DFT results

formula, symmetry, system, theory, remark, result, measured
Sr2CoTl2O6, Cmce, -, r2SCAN, -, net magnetic moment 0.26 μB/atom, -
Pa3Sb4, I-43d, -1% uniaxial strain along [110], PBEsol, -, volume 26.1 Å³/atom, -
orthorhombic CdGeLa2, Amm2, -, RPBE, -, volume 30.8 Å³/atom, -
PbZnTe2, P63mc, -, PBEsol, doubtful: it includes the strain energy of another functional's geometry, formation energy -0.20 eV/atom, -
trigonal Au3CsO2, P-3m1, -, GW (G0W0@PBE), -, calculated smallest direct gap 3.303 eV, -
trigonal Bi2SiZn, P3m1, -, PBE, -, density 6.639 g/cm³; mean distance to the nearest neighbour 2.714 Å; lattice constant a 4.497 Å; lattice constant c 7.305 Å; mean distance from the Bi site to its 4 nearest neighbours 2.757 Å, -
orthorhombic CoFe7, Cmmm, -, PBE, -, net magnetic moment 2.29 μB/atom, -
GaNbZr2H6, Amm2, at 1.5 GPa, r2SCAN, -, density of states within about 0.2 eV of the Fermi level 0.352 states/eV per atom, -
orthorhombic ordered Ge0.1Si0.9, Imm2, -, PBEsol, -, formation energy 0.00 eV/atom, -
Cs4TiSnCl12, P4/mmm, at 1 GPa, PBEsol, -, volume 28.0 Å³/atom, -
GeSnSTe, P4/mmm, at 3 GPa, PBE, -, volume 25.1 Å³/atom, -
TaNbAsP, Cm, -, SevenNet-l3i5 (machine-learned potential), -, formation energy -0.79 eV/atom, -
tetragonal BaClP, I4mm, -, TPSS, -, calculated smallest direct gap 0.596 eV, -
tetragonal AgIn2Sn2, I4/mmm, -1% uniaxial deformation along [110], PBEsol, doubtful, energy relative to the unstrained cell 0.336 meV/atom, -
cubic strontium titanate, Pm-3m, -2% uniaxial deformation along [110], PET-MAD-S 1.6 (machine-learned potential), -, lowest optical phonon at the zone centre (negative if imaginary) -98.09 cm⁻¹, -
Au3Pd4Sn2, P-3m1, -, SCAN, -, volume 19.8 Å³/atom, -
monoclinic rubidium tellurite, C2/m, -, PBEsol, -, shortest distance from O to its first shell of neighbours 1.869 Å; longest distance from O to its first shell of neighbours 1.873 Å, -
lacunar spinel AlMo4S8, F-43m, "biaxially strained by +1.5% in the (001) plane, cell otherwise fixed", PBEsol, -, "largest spin moment on one atom 0.131 μB; energy relative to the unstrained cell 4.962 meV/atom; mean in-plane stress, positive in tension 3.256 GPa", -
PdNiSi2, P21, +1% biaxial strain in the (010) plane, PBE, -, "density of states within about 0.2 eV of the Fermi level 0.340 states/eV per atom; energy relative to the unstrained cell 0.722 meV/atom; mean in-plane stress, positive in tension 0.762 GPa", -
1T-TiSe2, P-3m1, -2.4% biaxial strain in the (0001) plane, LDA, -, lowest optical phonon at the zone centre (negative if imaginary) 144.5 cm⁻¹, -
hexagonal CoLi3Na3O4, P6_3mc, -, PBE+U, -, formation energy -1.61 eV/atom, -
MnFe3PdNi3, P4mm, -, PBE, doubtful, net magnetic moment 1.76 μB/atom, -
hexagonal MoN2Ti, P-6m2, -, r2SCAN, -, density of states within about 0.2 eV of the Fermi level 0.273 states/eV per atom; mean Fermi velocity 2.196 10⁵ m/s, -
monoclinic ordered Sn0.25Ge0.75O2, P2, +1% uniaxial deformation along [001], PBEsol, -, mean electron effective mass 0.19 m_e, -
rhombohedral zinc tin nitride, R3m, -, r2SCAN, -, volume 13.6 Å³/atom, -
tetragonal chromium disulfide, I-42d, -, HSE06, -, net magnetic moment 0.67 μB/atom, -
monoclinic ordered Si0.5Ge0.5, Cm, -, PBEsol, -, shortest distance from Si to its first shell of neighbours 2.368 Å; longest distance from Si to its first shell of neighbours 2.421 Å, -
NaGaS2, P-6m2, -, PBE+D3(BJ), -, formation energy -0.28 eV/atom, -
diamond cubic tin, -, +1% (001) biaxial strain, LDA, -, calculated band gap 0.00 eV, unstrained Sn (Fd-3m): band gap 0 eV (at an unstated temperature)
tetragonal ordered GaTe0.5Se0.5, P4/mbm, -, PBEsol, doubtful: it includes the strain energy of another functional's geometry, formation energy -0.32 eV/atom, -
rhombohedral zinc metastannate, R32, -2.4% (0001) biaxial strain, PBE, -, calculated smallest direct gap 1.153 eV, "unstrained ZnSnO3 (R-3): optical gap 3.7 eV (at an unstated temperature, by optical absorption)"
InGa5P6, Cm, +3% biaxial strain in the (001) plane, GW (G0W0@PBE), -, calculated smallest direct gap 1.376 eV, -